Calculated properties

crystal; symmetry; observed; method; V/N [Å3/atom]
BiMg2ScO6; R3, rhombohedral; -; DFT-PBEsol; 11.6
Cs2CuTaSe4; P2/c; -; r2SCAN+rVV10; 32.9
NiIr3; P63/mmc, hexagonal; -; DFT (r2SCAN); 13.5
Ta; P6/mmm, hexagonal; Ta (P-421m): volume 18.44 Å³/atom (295 K, diffraction); DFT (r2SCAN); 18.7